Calculated properties

| crystal | space group | case | observed | theory | remark | highest zone-center phonon frequency [cm⁻¹] |
|---|---|---|---|---|---|---|
| delafossite CuInO2 | R-3m | - | highest zone-centre phonon = 678 cm⁻¹ (3-layer polytype, powder, Raman) | HSE06 | without LO-TO splitting | 675 |
| O2Sr | C2/c | -0.75% biaxial strain in the (001) plane | unstrained O2Sr (I4/mmm): highest zone-centre phonon = 865 cm⁻¹ (powder, Raman) | PBEsol | without LO-TO splitting | 895 |
| Hg2Mg2SSeTe2 | Amm2 | on the lattice of Cd2Mg2STe2Se | - | PET-OMat-S (machine-learned potential) | without LO-TO splitting | 305 |
| IrN2 | P21/c | +1.5% uniaxial strain along [100], other dimensions held | - | PBEsol | without LO-TO splitting | 855 |